Simulation summary

| compound | space group | case | theory | volume [Å³/atom] | lab value |
|---|---|---|---|---|---|
| cubic BAs | F-43m | - | PBEsol | 13.6 | volume = 13.63 Å³/atom (diffraction) |
| CsCl-type PdMg | - | - | r2SCAN | 15.7 | volume = 15.78 Å³/atom (diffraction) |
| β1-AlCu3 | Fm-3m | 5 GPa | PBE | 12.2 | - |
| BaLiF3 | Pm-3m | 4 GPa | PBEsol | 11.8 | - |
| zinc-blende BP | F-43m | - | PBE+rVV10L | 11.7 | volume = 11.68 Å³/atom (diffraction) |
| AlB2-type VB2 | P6/mmm | - | r2SCAN | 7.8 | volume = 7.82 Å³/atom (diffraction) |
| Al3Ta | P4/mmm | - | r2SCAN | 16.4 | Al3Ta (I4/mmm): volume = 15.75 Å³/atom (293 K, diffraction) |
| CdSe | P63/mmc | - | PET-MAD-S 1.6 (machine-learned potential) | 23.2 | CdSe (P63mc): volume = 28.05 Å³/atom (diffraction) |
| body-centered cubic Ta | - | +0.75% (001) biaxial strain | PBE | 18.4 | unstrained Ta (Im-3m): volume = 18.01 Å³/atom (diffraction) |
| RuNi | R-3m | - | MACE-MPA-0 (machine-learned potential) | 12.6 | - |
| AlInScN3 | P3m1 | - | PBE | 11.0 | - |
| wurtzite AlN | P63mc | -1.2% biaxial strain in the (0001) plane | PBEsol | 10.4 | unstrained AlN (P63mc): volume = 10.43 Å³/atom (diffraction) |